Formula	Space group	System	Method	Remark	Result	measured
MgSc$_3$O	Pm-3m, No. 221	-	r²SCAN-L	-	density of electronic states g(E) within roughly 0.2 eV on either side of the Fermi level 0.542 states/eV per atom	-
Na$_2$Hf$_2$O$_5$	C2/m, No. 12	-	GGA-PBEsol	-	lowest q = 0 optical phonon frequency ν$_{opt}$ (minus sign if imaginary) 40.86 1/cm; ε$_∞$ (isotropic average) 3.075; isotropically averaged refractive index n(λ → ∞) 1.753	-
Ga6Se5S	P3m1	+2.4% uniaxial strain along [1-100], other dimensions held	PET-OMAD-S+D3(BJ) (machine-learned potential)	-	energy relative to the unstrained structure 3.967 meV atom⁻¹; uniaxial stress σ (positive in tension) 2.286 GPa	-
Ni2PdO4	Cmmm	-	GGA-PBEsol	not the ground state	compression modulus 109 GPa	-
Hg2GeSiAs4	I-4	-2% uniaxial strain along [001]	GGA-PBEsol	without LO-TO splitting	maximum zone-center phonon frequency (no LO-TO splitting) 366 1/cm	-
HfTaGaC	P-3m1, No. 164	+1% (11-20) biaxial strain	r²SCAN	-	theoretical bandgap energy 0.00 eV	-
NbW$_3$VC$_5$	P3m1, No. 156	-	HSE	-	theoretical bandgap energy 0.00 eV	-
BeZn$_2$SeTe$_2$	P3m1, No. 156	-	GGA-PBEsol	without LO-TO splitting	maximum zone-center phonon frequency (no LO-TO splitting) 514 1/cm	-
Ca$_2$BN$_2$Cl	R-3m, No. 166	-	GGA-PBEsol	-	single-crystal elastic constant C33 103.3 GPa; single-crystal elastic constant C44 15.98 GPa; Voigt-Reuss-Hill Poisson ratio ν$_{VRH}$ 0.330; aggregate compressional wave velocity V$_P$ 6.054 km s⁻¹; speed of sound (shear waves, polycrystal) 3.050 km s⁻¹; θ$_D$ from elastic constants 394.7 K	-
Pd$_2$AgZn	Fm-3m, No. 225	at 4 GPa	DFT-LDA	-	density of electronic states g(E) within roughly 0.2 eV on either side of the Fermi level 0.193 states/eV per atom; average v$_F$ 9.309 10⁵ m/s	-
MgCl2	P42/mnm	-	HSE	-	crystal density 2.400 g cm⁻³; average distance from each atom to its closest neighbor 2.483 Å; a-axis length 5.962 Å; c 3.707 Å; average of the 6 shortest interatomic distances from the Mg site 2.510 Å	MgCl2 (R-3m): density 2.3 g/cm³ (298 K)
CaO	F-43m	-	GGA-PBEsol	without LO-TO splitting	maximum zone-center phonon frequency (no LO-TO splitting) 381 1/cm	CaO (Fm-3m): highest zone-centre phonon 295 cm⁻¹ (infrared dielectric response)